PBEsol run on silver barium nitride AgBa₃N (space group P6₃/mmc, No. 194) finished: average volume per atom = 32 Å³ per atom
MACE-MPA-0 (machine-learned potential) run on gadolinium manganese antimonide GdMn₂Sb₂ (space group P3̄m1, No. 164) (remark: without LO-TO splitting) finished: ω_max(Γ) = 171 cm-1
PBE run on intermetallic MnFeNi₆ (space group P4/mmm, No. 123), +1.5% biaxial strain in the (001) plane, other dimensions held finished: net spin moment = 1.2 Bohr magnetons per atom
PBEsol run on cadmium phosphide CdP₄ (space group P2₁/c, No. 14), +0.75% uniaxial strain along [001] finished: theoretical band gap Eg = 0.2 eV [lab value: unstrained CdP4 (monoclinic, P21/c): band gap = 1.15 eV (polycrystal, thermal gap from electrical measurements, resistivity and Hall constant)]
PBEsol+D3(BJ) run on barium zirconium telluride BaZrTe₆ (space group Amm2, No. 38), +3% biaxial strain in the (001) plane finished: electronic density of states near the Fermi level (within about 0.2 eV) = 0.491 states/eV per atom
PBEsol run on 4H-Cu finished: average Fermi velocity = 9.753 10⁵ m/s
PBEsol run on yttrium scandium indium nitride YSc₂InN₄ (space group P2/m, No. 10), -0.5% uniaxial strain along [001] finished: CBM effective mass = 0.28 m0
GFN1-xTB (tight binding) run on ZrSi₃C₂Ge₂ (space group R3m, No. 160), at 5 GPa finished: electronic density of states near the Fermi level (within about 0.2 eV) = 0.562 states/eV per atom
vdW-DF-cx run on vanadium nitride VN (space group P4/nmm, No. 129) finished: total DOS at the Fermi energy = 0.753 states/eV per atom, average Fermi velocity = 4.603 10⁵ m/s
MACE-MPA-0 (machine-learned potential) run on niobium arsenide NbAs₂ (space group I4/mmm, No. 139) finished: average volume per atom = 17 Å³ per atom [lab value: NbAs2 (C2/m): volume = 18.01 Å³/atom (295 K, diffraction)]
SevenNet-l3i5 (machine-learned potential) run on Zn₂SSe (space group P3m1, No. 156), +2% biaxial strain in the (0001) plane finished: average volume per atom = 23 Å³ per atom
LDA run on hexagonal diamond Si finished: polycrystalline longitudinal sound velocity = 8.622 km/s, vt (polycrystal) = 5.087 km/s, Debye temperature derived from elastic moduli = 618.6 K [lab value: Si (Fd-3m): longitudinal speed of sound = 8600 m/s, or 8.6 km/s, transverse speed of sound = 5.34 km/s, Debye temperature = 640 K]